Calculated properties

| Formula | Space group | Case | Functional | Remark | Volume [Å³/atom] | observed |
|---|---|---|---|---|---|---|
| PbSnO$_{2}$ | P4mm, no. 99 | +1.2% (001) biaxial strain | LDA | - | 17.7 | - |
| HfTiO4 | I41md | - | CHGNet 0.3.0 (machine-learned potential) | - | 11.7 | - |
| Ba2HfO4 | I4/mmm | at 12 GPa | PBEsol | - | 15.3 | - |
| Eu2FeAl8 | P4/mmm | - | PBE+U | - | 19.2 | - |
| Co$_{3}$Ni$_{2}$Si$_{10}$ | Immm, no. 71 | +1.5% (001) biaxial strain | PBEsol | - | 12.8 | - |
| Ag4AsCl | R-3m | - | PET-MAD-S 1.6 (machine-learned potential) | - | 20.2 | - |
| Ba$_{2}$C | R$\bar{3}$m, no. 166 | - | LDA | - | 31.6 | - |
| Fe4Ni | Fmmm | - | LDA | - | 10.4 | - |
| kappa-carbide Fe$_{3}$AlC | - | uniaxially strained by +1.5% along [001] | PBEsol | - | 10.3 | - |
| RuCoSi$_{2}$ | P2$_{1}$, no. 4 | - | PBEsol | - | 11.9 | - |
| Sn | Imma, no. 74 | - | PET-OMAD-S (machine-learned potential) | doubtful | 26.7 | Sn (I41/amd): volume 27.05 Å³/atom (diffraction) |
| W$_{2}$MoReSe$_{8}$ | Pm, no. 6 | - | PBE+D3(BJ) | - | 20.3 | - |
| HfNb$_{3}$Si$_{4}$ | Pmmm, no. 47 | - | PBE | - | 16.4 | - |
| Cd$_{3}$Al$_{2}$O$_{6}$ | R3m, no. 160 | - | PBEsol | - | 12.4 | - |
| NiCu$_{7}$ | Cmmm, no. 65 | - | GFN1-xTB (tight binding) | - | 13.7 | - |
| SnSTe | P3m1 | - | vdW-DF-cx | - | 26.3 | - |
| CoNiAu2Sn4 | C2/m | - | SevenNet-l3i5 (machine-learned potential) | - | 20.1 | - |
| L10 AuCu | P4/mmm, no. 123 | P = 4.5 GPa | EAM (force field) | doubtful: it relaxed to a cell whose proportions differ from the given one's by over 8% | 13.8 | AuCu (P4/mmm) at ambient pressure: volume 14.39 Å³/atom (diffraction) |
| CsLiNiF6 | F-43m | - | PBEsol | - | 16.4 | - |
| NiCu$_{3}$Al$_{3}$ | Cm, no. 8 | uniaxially strained by -0.75% along [010] | PBEsol | - | 12.4 | - |
| Cu$_{12}$As$_{4}$S$_{13}$ | I$\bar{4}$3m, no. 217 | - | PET-OMAD-S (machine-learned potential) | - | 17.5 | volume 18.24 Å³/atom (diffraction) |
| cubic perovskite PbHfO$_{3}$ | - | optimized from Pm-3m input geometry | r2SCAN | - | 13.9 | PbHfO3 (Pbam): volume 13.97 Å³/atom (diffraction) |
| Mg2Cu5 | I4/mmm | - | PBE | - | 14.0 | - |
| SnWO$_{5}$ | Cc, no. 9 | uniaxially strained by -2% along [010] | PET-OMat-S (machine-learned potential) | - | 12.5 | - |
| Co$_{2}$SbAsS$_{2}$ | P2$_{1}$, no. 4 | -1.6% (001) biaxial strain | PET-MAD-S 1.6 (machine-learned potential) | - | 15.2 | - |
| HfZrO4 | P21/m | -1.5% biaxial strain in the (010) plane | PET-MAD-S 1.6 (machine-learned potential) | - | 11.0 | - |
| RbSmFeS3 | Cmcm | - | PBE | - | 27.0 | - |
| MgHg$_{3}$ZnTe$_{5}$ | Imm2, no. 44 | - | PET-OMAD-S (machine-learned potential) | - | 33.0 | - |
| Sn$_{3}$SiC$_{4}$ | P$\bar{4}$3m, no. 215 | +0.5% (001) biaxial strain | PBEsol | - | 14.4 | - |
| HfW3Mo2N6 | P-3m1 | at 16 GPa | PBEsol | - | 9.7 | - |
| SrBi2Ta2O9 | I4/mmm | at 2 GPa | r2SCAN | - | 13.3 | SrBi2Ta2O9 (I4/mmm) at ambient pressure: volume 13.85 Å³/atom (diffraction) |
| Cd₄SSeTe₂ | P3m1 | uniaxially strained by +2% along [0001] | optB88-vdW | - | 32.3 | - |